Calculated properties

Y2Ir2Ga in C2/c; r²SCAN; field gradient Vzz (Ir) -32.8 ×10²¹ V/m²; field gradient's asymmetry (Ir) 0.85; quadrupole coupling size (Ir) 648 MHz; highest NQR line (Ir) 361 MHz
BiITe/WSi2N4 vdW heterojunction; r2SCAN+rVV10 with HSE06 band edges (remark: this method failed a lab check: barrier for holes); hole barrier from the lower sheet into the upper -0.002 eV
As1 Cd1 Ge1 P1 Sn1 in P1, triclinic; r²SCAN; rms displacement at 298 K (Cd, a) 0.202 Å; rms displacement at 298 K (Cd, b) 0.116 Å; rms displacement at 298 K (Cd, c) 0.111 Å; rms displacement at 298 K (Sn, a) 0.101 Å; rms displacement at 298 K (Sn, b) 0.106 Å; rms displacement at 298 K (Sn, c) 0.111 Å
cesium thallium selenide CsTlSe4 in Cm, monoclinic; r2SCAN+rVV10 shifted to the HSE06 gap; direct absorption at 589 nm 15 per μm
chromium ruthenium arsenide CrRuAs in Pnma, orthorhombic; r2SCAN + SOC; magnetic anisotropy constant 0.46 MJ/m³; magnetic anisotropy energy 0.13 meV per magnetic atom
potassium gold chloride KAuCl4 in P2_1/c, monoclinic; r2SCAN+rVV10; quadrupole coupling size (K) 1.15 MHz; highest NQR line (K) 0.584 MHz
Fe2Pd6Ag intermetallic in C2/m, monoclinic; r2SCAN + SOC; orbital moments (spins along b, Fe) 0.053 μB; orbital moments (spins along [−0.27 0 1], Fe) 0.055 μB; orbital moments (spins along [−0.27 0 1], Ag) 0.002 μB
Cs2 O9 P2 U1 in Pmmn, orthorhombic, vanadium substitutional on uranium, growth conditions most conducive to defect formation; r2SCAN with HSE06 band edges; formation energy with Fermi level at valence band top (charge 0) 2.60 eV; formation energy with Fermi level at valence band top (charge -1) 4.04 eV
chalcopyrite AgInTe2; GW (G0W0@r2SCAN); computed band gap 1.11 eV [experiment: band gap = 1.04 eV]
V2Fe3Rh3 in Pmmm; r2SCAN + SOC; magnetic anisotropy constant 0.027 MJ/m³; magnetic anisotropy energy 0.0035 meV per magnetic atom
As1 Au2 Ba6 I3 in C2/m, monoclinic; r2SCAN+rVV10; field gradient Vzz (Au) 28.2 ×10²¹ V/m²; field gradient's asymmetry (Au) 0.18; quadrupole coupling size (Au) 373 MHz; highest NQR line (Au) 187 MHz; field gradient Vzz (As) 3.16 ×10²¹ V/m²
Br2 H2 Hg1 Se1 in Cmc2_1, orthorhombic; r2SCAN+rVV10; field gradient Vzz (Hg) -13.1 ×10²¹ V/m²; field gradient's asymmetry (Hg) 0.81; quadrupole coupling size (Hg) 122 MHz; highest NQR line (Hg) 67.3 MHz
Al1 Ir2 Ni2 Ti2 Zn1 in P-4m2, tetragonal; r²SCAN; quadrupole coupling size (Ir) 29.4 MHz; highest NQR line (Ir) 14.7 MHz; field gradient Vzz (Zn) 0.17 ×10²¹ V/m²
CrNi2Pt intermetallic in I-4m2, tetragonal; r2SCAN + SOC; magnetic anisotropy constant -5.52 MJ/m³; magnetic anisotropy energy -1.7 meV per magnetic atom; spin magnetisation 0.09 T
CoPdIn2 intermetallic in P4/mmm, tetragonal; r2SCAN + SOC; magnetic anisotropy constant -0.10 MJ/m³; magnetic anisotropy energy -0.042 meV per magnetic atom
EuSi2 on Cd2SeTe(001); r²SCAN; interface energy -1.02 J/m²
hafnium bismuth arsenide Hf2BiAs in R3m, rhombohedral; r²SCAN; states at Fermi level with spin-orbit coupling 0.07 per eV per atom
potassium silver manganese chloride K3AgMn2Cl9 in P-3m1, trigonal; r²SCAN; Curie temperature 332 K; mean field temperature 415 K; Curie Weiss temperature 415 K; magnon bandwidth 72 meV; spin wave stiffness 342 meV Å²; exchange stiffness 3.3 pJ/m
indium oxide In2O3 in Pnma, orthorhombic; HSE06 + SOC; undoped Seebeck coefficient (900 K) -848 μV/K
cesium iridium silver hydride Cs2IrAgH6 in P-3m1, trigonal, Mössbauer signal from 193Ir nuclei; r²SCAN; quadrupole splitting (Ir) 1.36 mm/s; field gradient Vzz (Ir) 8.79 ×10²¹ V/m²; field gradient's asymmetry (Ir) 0.00
GaVO4 in C2/m, Mg on Ga's site, in the growth that favours it most; r2SCAN with HSE06 band edges (remark: further charges may be stable); formation energy with Fermi level in mid gap 1.10 eV
O8 S2 Zr1 in Pnma, orthorhombic, T = 300 K; r²SCAN; four phonon percent of heat carrying phonons scattering 22; tunnelling percent of conductivity 33
TaRh2Au intermetallic in Pmmn, orthorhombic; r²SCAN; field gradient Vzz (Au) 5.50 ×10²¹ V/m²; field gradient's asymmetry (Au) 0.81; quadrupole coupling size (Au) 72.8 MHz; highest NQR line (Au) 40.2 MHz
In(101) on AlPO4(10−12) (berlinite structure); r2SCAN+rVV10 (remark: this method failed a lab check: a work of adhesion's change between two substrates); work of separation 0.25 J/m²; work of adhesion (at most twice the metal's surface energy) 0.25 J/m²